Computed values

With PET-MAD-S 1.6 (machine-learned potential), we obtain for LiCa2AgF6 (R3) a G_Hill of 18.06 GPa, a modulus of elasticity (Hill average) of 49.06 GPa, an elastic stiffness coefficient c11 of 89.03 GPa, an elastic stiffness coefficient c12 of 54.34 GPa, an elastic stiffness coefficient c13 of 45.36 GPa and an elastic stiffness coefficient c33 of 64.47 GPa.
Calculations on MgAl2GeN4 (I-42m) with DFT (r2SCAN) yield a G_Hill of 109.9 GPa, a modulus of elasticity (Hill average) of 276.4 GPa, an elastic stiffness coefficient c11 of 280.8 GPa, an elastic stiffness coefficient c12 of 135.8 GPa and an elastic stiffness coefficient c13 of 155.7 GPa.
Calculations on ordered Cd0.25Hg0.25Zn0.5Se (P-42m) with DFT (PBEsol) yield a G_Hill of 20.46 GPa, a modulus of elasticity (Hill average) of 54.92 GPa, an elastic stiffness coefficient c11 of 73.27 GPa, an elastic stiffness coefficient c12 of 48.93 GPa and an elastic stiffness coefficient c13 of 50.13 GPa.
Calculations on Y3Ru2Zn (P4/mmm) with PET-OMat-S (machine-learned potential) yield a G_Hill of 31.42 GPa, a modulus of elasticity (Hill average) of 83.58 GPa, an elastic stiffness coefficient c11 of 148.5 GPa, an elastic stiffness coefficient c12 of 65.81 GPa, an elastic stiffness coefficient c13 of 50.13 GPa and an elastic stiffness coefficient c33 of 117.3 GPa.
Calculations on ordered In0.2Ga0.8As (R3m) with PET-OMat-S (machine-learned potential) yield a G_Hill of 33.43 GPa, a modulus of elasticity (Hill average) of 83.61 GPa, an elastic stiffness coefficient c11 of 104.6 GPa, an elastic stiffness coefficient c12 of 33.18 GPa, an elastic stiffness coefficient c13 of 27.69 GPa and an elastic stiffness coefficient c33 of 116.4 GPa.
Calculations on Ca3AlGa2Si2TaO14 (C2) with PBE0 yield a G_Hill of 42.16 GPa, a modulus of elasticity (Hill average) of 112.1 GPa, a highest zone-center phonon frequency of the computed cell of 1008 1/cm, a Poisson's ratio (Voigt–Reuss–Hill average) of 0.329, a polycrystalline longitudinal sound velocity of 6.126 km/s and a shear sound speed (polycrystalline) of 3.091 km/s.
When GaN (P63mc) is measured, the Young's modulus is 323 GPa (single crystal, 298 K), the Poisson's ratio is 0.255 (isotropic average of measured elastic constants) and the transverse speed of sound is 4.444 km/s (single crystal, average of measured single-crystal elastic constants). When GaN (hexagonal, P63mc) is measured, the shear modulus is 121 GPa (Voigt average of measured single-crystal stiffnesses). When GaN (wurtzite, P63mc) is measured, the longitudinal speed of sound is 8 km/s. With DFT (r2SCAN), we obtain for GaN (gallium(III) nitride) (Cmc21) a G_Hill of 112.9 GPa, a modulus of elasticity (Hill average) of 284.1 GPa, a highest zone-center phonon frequency of the computed cell of 696.7 1/cm, a Poisson's ratio (Voigt–Reuss–Hill average) of 0.259, a polycrystalline longitudinal sound velocity of 7.550 km/s and a shear sound speed (polycrystalline) of 4.309 km/s.
With DFT (PBEsol), we obtain for CuAgCdGeS3Se (P1) a G_Hill of 21.87 GPa, a modulus of elasticity (Hill average) of 59.36 GPa, a highest zone-center phonon frequency of the computed cell of 356.9 1/cm, an Ag2CdGeS3Se–Cu2CdGeS3Se mixing energy (Cm endmembers as reference) of 0.072 meV per atom, a Poisson's ratio (Voigt–Reuss–Hill average) of 0.357 and a polycrystalline longitudinal sound velocity of 4.377 km/s.